HfSiC2 (Pmm2)
functional: rev-vdW-DF2
density of states N(E) averaged over approximately EF ± 0.2 eV: 0.380 states/eV per atom

ScWB2 (Amm2)
functional: v2-sregTM
density of states N(E) averaged over approximately EF ± 0.2 eV: 0.337 states/eV per atom

MnAu2 (C2/m)
functional: r²SCAN
density of states N(E) averaged over approximately EF ± 0.2 eV: 0.374 states/eV per atom
maximum local spin moment: 4.243 Bohr magnetons
experiment: MnAu2 (I4/mmm): ordered moment = 3.5 μB (for Mn)

tetragonal Hf4ZrN4 (I4/m), biaxial ε∥ = -1%, (001) plane
functional: r²SCAN+SOC
remark: doubtful: the average over energy may be far from the value at the Fermi level itself, and can even change the other way
density of states N(E) averaged over approximately EF ± 0.2 eV: 0.431 states/eV per atom

tetragonal Sr2Pt3ZnSb4 (P-4m2)
functional: HSE06
density of states N(E) averaged over approximately EF ± 0.2 eV: 0.246 states/eV per atom

orthorhombic HfZr2N (Immm)
functional: r²SCAN
density of states N(E) averaged over approximately EF ± 0.2 eV: 0.472 states/eV per atom
avg. Fermi velocity vF: 4.090 10⁵ m/s

Y2OsPt3Si4 (P-4m2)
functional: v2-sregTM
density of states N(E) averaged over approximately EF ± 0.2 eV: 0.318 states/eV per atom

monoclinic NiSn (C2/m)
functional: optB86b-vdW
density of states N(E) averaged over approximately EF ± 0.2 eV: 0.361 states/eV per atom

orthorhombic Mo3NbCN3 (Amm2)
functional: LAK
density of states N(E) averaged over approximately EF ± 0.2 eV: 0.341 states/eV per atom

cubic MoPtPdCu (F-43m)
functional: HSE06
density of states N(E) averaged over approximately EF ± 0.2 eV: 0.886 states/eV per atom
avg. Fermi velocity vF: 3.008 10⁵ m/s

NaCl-type GaTe
functional: r²SCAN
density of states N(E) averaged over approximately EF ± 0.2 eV: 0.385 states/eV per atom
avg. Fermi velocity vF: 11.67 10⁵ m/s

cubic GaSe (F-43m)
functional: r²SCAN
density of states N(E) averaged over approximately EF ± 0.2 eV: 0.751 states/eV per atom
avg. Fermi velocity vF: 4.156 10⁵ m/s
energy difference ΔE with respect to the I4/mmm phase: 225.8 meV/atom

cubic V6PdPt (Pm-3), using the Ta6PdPt cell parameters
functional: GGA-PBEsol
density of states N(E) averaged over approximately EF ± 0.2 eV: 1.834 states/eV per atom

tetragonal Hg2ZnS2Se (I4mm)
functional: r²SCAN
density of states N(E) averaged over approximately EF ± 0.2 eV: 0.290 states/eV per atom

tetragonal ZrPd2In (P4/mmm)
functional: HSE12s
density of states N(E) averaged over approximately EF ± 0.2 eV: 0.438 states/eV per atom
avg. Fermi velocity vF: 4.512 10⁵ m/s

tetragonal Pt5CuP (P4/mmm)
functional: rSCAN
density of states N(E) averaged over approximately EF ± 0.2 eV: 0.720 states/eV per atom

tetragonal ZrTa2Fe3 (P4/mmm)
functional: OFR2
density of states N(E) averaged over approximately EF ± 0.2 eV: 0.672 states/eV per atom
spin polarisation near the Fermi level: 60.26 %
maximum local spin moment: 1.082 Bohr magnetons

cubic CaCu (Pm-3m)
functional: LDA
density of states N(E) averaged over approximately EF ± 0.2 eV: 0.686 states/eV per atom
avg. Fermi velocity vF: 6.377 10⁵ m/s

Mn2Ir3Zn (P4/mmm)
functional: OFR2
remark: not the ground state; doubtful: it relaxed to a cell whose proportions differ from the given one's by over 8%
density of states N(E) averaged over approximately EF ± 0.2 eV: 0.743 states/eV per atom
spin polarisation near the Fermi level: 36.73 %
maximum local spin moment: 2.808 Bohr magnetons

hexagonal HfTiAsB (P63mc)
functional: revTPSS
density of states N(E) averaged over approximately EF ± 0.2 eV: 0.336 states/eV per atom

Ba2PdNiSb2 (P-6m2), +2.4% biaxial strain in the (0001) plane
functional: r²SCAN
density of states N(E) averaged over approximately EF ± 0.2 eV: 0.727 states/eV per atom
spin polarisation near the Fermi level: -39.81 %
maximum local spin moment: 0.451 Bohr magnetons
E_strain: 13.24 meV/atom
⟨σ∥⟩ (tension positive): 2.878 GPa

orthorhombic Ti2PdAgGa4 (Amm2)
functional: GGA-PBEsol
density of states N(E) averaged over approximately EF ± 0.2 eV: 0.644 states/eV per atom

orthorhombic Mn3Co4Al (Cmmm), biaxial ε∥ = +2.25%, (001) plane
functional: r²SCAN
density of states N(E) averaged over approximately EF ± 0.2 eV: 0.617 states/eV per atom
spin polarisation near the Fermi level: 66.95 %
maximum local spin moment: 3.013 Bohr magnetons

cubic YGa3 (Pm-3m), biaxial ε∥ = -2%, (001) plane
functional: LAK
density of states N(E) averaged over approximately EF ± 0.2 eV: 0.391 states/eV per atom
avg. Fermi velocity vF: 7.404 10⁵ m/s